HSE06 run on ordered Sn0.5Ge0.5O2 (space group P21212) finished: calculated bandgap energy = 3.34 eV
HSE06 run on BaBiO2I (space group Cmcm) finished: calculated bandgap energy = 4.06 eV
optB86b-vdW run on TiPd2In (space group P4/mmm) finished: calculated bandgap energy = 0.00 eV
HSE06 run on Ti3HfCN3 (space group P4mm) finished: calculated bandgap energy = 0.00 eV
HSE06 run on TiRuNiAl (space group P4mm) finished: calculated bandgap energy = 0.00 eV
revPBE0 run on ordered Mg0.5Zn0.5Se (space group Pna21) finished: calculated bandgap energy = 3.72 eV
mBEEF run on Ti4Pt4In2BiSb (space group I-4) finished: calculated bandgap energy = 0.88 eV
r2SCAN run on In4NAs3 (space group P3m1), at 3 GPa finished: calculated bandgap energy = 0.00 eV
HSE12s run on RbK2NaBr4 (space group P2/m), on the lattice of RbK2NaI4 finished: calculated bandgap energy = 4.90 eV
vdW-DF3-opt2 run on Ti4WNi3 (space group P4/mmm) finished: calculated bandgap energy = 0.00 eV
HSE03 run on Hf4Sn2Bi5Sb (space group Fmm2) finished: calculated bandgap energy = 0.00 eV
SCAN run on GeSbTe3 (space group P21/m) finished: calculated bandgap energy = 0.00 eV
CAM-B3LYP run on AgGa3As2Se2 (space group P-4m2), (110) plane strained biaxially by -1.2% finished: calculated bandgap energy = 3.27 eV
HSE06 run on BaAuH3 (space group R3m) finished: calculated bandgap energy = 1.88 eV
DD-PBE0 run on CsRb3TeHI (space group Imm2) finished: calculated bandgap energy = 3.90 eV
HISS run on H (space group I4/mmm) finished: calculated bandgap energy = 11.27 eV; vs lab value: H2 (solid, P63/mmc): optical gap = 11.1 eV (solid hydrogen, absorption edge, approximate)
evGW0@r²SCAN run on Cs3RbBr3I (space group Amm2) finished: calculated bandgap energy = 6.63 eV
DD-r²SCANH run on Al2CTe (space group I-42d) finished: calculated bandgap energy = 1.63 eV
r²SCAN+rVV10 run on Sc2SiGeSe6 (space group R3) finished: calculated bandgap energy = 1.42 eV
GW (G0W0@r²SCAN) run on Cs2K2Mg4SbP3 (space group I4mm), keeping the Cs2K2Mg4SbAs3 lattice finished: calculated bandgap energy = 2.10 eV
sX-LDA run on Ge3Si7 (space group Imm2) finished: calculated bandgap energy = 0.65 eV; vs lab value: Si0.70Ge0.30 (alloy, amorphous): optical gap = 1.5 eV (film, hydrogenated amorphous alloy)
HSE06 run on hexagonal InGaO3 (space group P63/mmc), under uniaxial strain of -1.5% in the [11-20] direction finished: calculated bandgap energy = 3.31 eV; vs lab value: unstrained InGaO3 (β-Ga2O3 type, C2/m): band gap = 3.3 eV (approximate)
r²SCAN+D3(BJ)-ATM+SOC run on InAl4P4Sb (space group R3m) finished: calculated bandgap energy = 0.39 eV
HSE06 run on ZrMo2O8 (space group C2/c), -2.4% strain along [010], no Poisson relaxation finished: calculated bandgap energy = 4.38 eV
HSE06 run on Y2AlInO6 (space group Cm) finished: calculated bandgap energy = 4.38 eV
HLE17 run on CoBi2O6 (space group P-31m), +2.4% strain along [0001], no Poisson relaxation finished: calculated bandgap energy = 0.00 eV
PBEsol run on scheelite-type CaMoO4 finished: calculated bandgap energy = 3.35 eV; vs lab value: band gap = 4.76 eV (single crystal, optical absorption edge)
optB88-vdW run on InGaBSb3 (space group Imm2) finished: calculated bandgap energy = 0.00 eV
r²SCAN+SOC run on CeScSi (space group I4/mmm), (001) plane strained biaxially by -2% finished: calculated bandgap energy = 0.00 eV
HSE12 run on BaCaGe2O6 (space group Fm-3m), on the lattice of BaSrGe2O6 finished: calculated bandgap energy = 2.15 eV
HSEsol+SOC run on MgZn7SSe7 (space group P3m1) finished: calculated bandgap energy = 2.24 eV
HSE06 run on Ag2HgSiTe4 (space group I-42m) finished: calculated bandgap energy = 0.67 eV